DFT results

According to DFT-PBE, CaPbHf2O6 (P4mm, #99) (remark: doubtful) has an orientationally averaged effective hole mass (harmonic average) of 1.570 mₑ.
According to PET-OMat-S (machine-learned potential), Cd3S2Te (P3m1, #156) has an average volume per atom of 29 Å^3/atom.
According to SevenNet-l3i5 (machine-learned potential), tetragonal ZrO2 has a lowest optical phonon frequency at Γ (imaginary shown as negative) of 61.35 1/cm.
According to DFT (LDA), rocksalt HfN (Fm-3m, #225) (in the HfC lattice) has an electronic density of states near the Fermi level (within about 0.2 eV) of 0.322 states/eV per atom and a Fermi velocity averaged over the Fermi surface of 10.46 10⁵ m/s.
According to WC, AlGa3P4 (P-43m) (-1.2% biaxial strain in the (001) plane) has a calculated band gap of 1.4 eV.
At the DFT-PBEsol level, Ta2NbP3 (P-62c) shows a B_0 of 166 GPa.
According to DFT (LDA), Ni2In3 (P-3m1, #164) (pressure: 6 GPa) has an electronic density of states near the Fermi level (within about 0.2 eV) of 0.305 states/eV per atom.
According to DFT-PBE, FeNiO2 (C2/m, #12) has a unit cell dimension a of 5.359 Å, a lattice constant b of 2.905 Å, a mass per unit volume of 6.341 g/cc, a lattice parameter β (conventional cell) of 107.1 ° and a maximum first-shell O–neighbour separation r_max of 2.156 Å.
As measured, Ru (P63/mmc) has a volume of 13.55 Å³/atom (diffraction). At the DFT-PBE level, hcp Ru shows an average volume per atom of 14 Å^3/atom.
At the rev-vdW-DF2 level, GeBi2Ga2Te7 (P3m1, #156) (pressure: 3 GPa) shows a calculated band gap of 0.0 eV.
According to DFT (r2SCAN), ordered Cs0.5Na0.5F (R-3m, #166) ((0001) biaxial strain, ε = +1%) has a conduction-band effective mass of 0.45 mₑ.
At the PET-OMat-S (machine-learned potential) level, SnSiWO6 (R3, #146) (uniaxial strain ε = +1.5% along [0001]) shows an average volume per atom of 14 Å^3/atom.